Calculations on Li$_2$Si$_2$O$_5$ (Ccc2, no. 37) with PBEsol yield a theoretical E$_g$ (direct) of 5.281 eV.

Calculations on ordered Mg$_{0.5}$Zn$_{0.5}$O (P3m1, no. 156) (-1.6% [0001] uniaxial strain) with GW (G0W0@PBE) yield a theoretical E$_g$ (direct) of 3.450 eV. Experimentally, Mg0.5Zn0.5O (alloy, P63mc) has a band gap of 4.5 eV (film).

Calculations on cubic perovskite BaTiO$_3$ (starting from the Pm-3m structure) with PBEsol yield a theoretical E$_g$ (direct) of 1.913 eV. Experimentally, BaTiO3 (Pm-3m) has a band gap of 3.41 eV (thermal gap from high-temperature equilibrium conductivity (above 600 C), conductivity minimum vs PO2).

Calculations on a 2D slab of MoSSe (+1.6% in-plane uniaxial strain perpendicular to the shortest lattice vector) with MS2 yield a theoretical E$_g$ (direct) of 1.669 eV.

Calculations on InBPAs (R3m, no. 160) with PBEsol (remark: doubtful: the gap is so narrow that the bands may be crossed or inverted) yield a theoretical E$_g$ (direct) of 0.142 eV.

Calculations on TeF$_4$ (P2$_1$2$_1$2$_1$, no. 19) (sheared by +1.5% between the [001] and [010] axes) with PBE+D3(BJ) yield a theoretical E$_g$ (direct) of 3.904 eV.

Calculations on AlBN2 (P3m1) (-1.2% biaxial strain in the (0001) plane) with WC yield a theoretical E$_g$ (direct) of 4.990 eV.

With PBEsol, we obtain for ScH$_2$F (P4/mmm, no. 123) (keeping the InH$_2$F lattice) a theoretical E$_g$ (direct) of 1.923 eV.

Calculations on anatase TiO$_2$ (-3% biaxial strain in (100), no Poisson relaxation) with r2SCAN yield a theoretical E$_g$ (direct) of 2.978 eV. When unstrained TiO2 (anatase, I41/amd) is measured, the smallest direct gap is 3.5 eV.

Calculations on GaAl$_6$PAs$_6$ (Imm2, no. 44) (sheared by +3% between the [010] and [100] axes) with PBE yield a theoretical E$_g$ (direct) of 1.363 eV.

Calculations on a 2D slab of WS$_2$ with HSE06 yield a theoretical E$_g$ (direct) of 2.300 eV.

Calculations on cubic BaZrO3 (Pm-3m) (-2.4% uniaxial strain along [111]) with GW (G0W0@PBEsol) yield a theoretical E$_g$ (direct) of 4.761 eV. When unstrained BaZrO3 (cubic perovskite, Pm-3m) is measured, the smallest direct gap is 4.86 eV (UV-visible transmittance).

With PBE0, we obtain for TiPtSi (F-43m) a theoretical E$_g$ (direct) of 3.403 eV.

With HSE06@PBE, we obtain for ordered Ga$_{0.25}$Al$_{0.75}$N (P$\bar{4}$3m, no. 215) (+2% biaxial strain in (001), no Poisson relaxation) a theoretical E$_g$ (direct) of 4.218 eV. When Ga0.25Al0.75N (alloy, P63mc) is measured, the band gap is 5.2 eV (film, doped, 295 K, photoluminescence).

With PBE, we obtain for layered LiCoO2 (R-3m) (remark: doubtful) a theoretical E$_g$ (direct) of 0.948 eV.

With HSEsol, we obtain for B2AsSb (R3m) a theoretical E$_g$ (direct) of 2.248 eV.

Calculations on PbHfO$_3$ (I4/mcm, no. 140) with LDA yield a theoretical E$_g$ (direct) of 2.254 eV. Experiment gives PbHfO3 (perovskite, Pbam) a band gap of 3.4 eV (optical measurement).

Calculations on LuAl$_2$BO$_6$ (R32, no. 155) with r2SCAN yield a theoretical E$_g$ (direct) of 4.374 eV.

Calculations on YAlSe3 (P63/mmc) with HSE06@PBE yield a theoretical E$_g$ (direct) of 0.981 eV.

With PW91, we obtain for cubic ZnS (+2% [111] uniaxial strain) a theoretical E$_g$ (direct) of 2.055 eV. As measured, unstrained ZnS (sphalerite, F-43m) has a band gap of 3.6 eV (at Γ).

Calculations on ScNbO4 (P-4m2) with GLLB-SC yield a theoretical E$_g$ (direct) of 4.175 eV. When ScNbO4 (P2/c) is measured, the optical gap is 4.8 eV (from a fit with excitons, not a Tauc plot, at room temperature, by diffuse reflectance, on a powder).

Calculations on PbSrTi2O6 (P4/mmm) (+3% shear strain between [110] and [001]) with AM05 yield a theoretical E$_g$ (direct) of 1.934 eV.

Calculations on Cs$_2$Sc$_2$SO$_3$ (R$\bar{3}$m, no. 166) with HSE06 yield a theoretical E$_g$ (direct) of 4.073 eV.

With PBE, we obtain for Sc$_3$PO$_7$ (R3m, no. 160) a theoretical E$_g$ (direct) of 4.992 eV.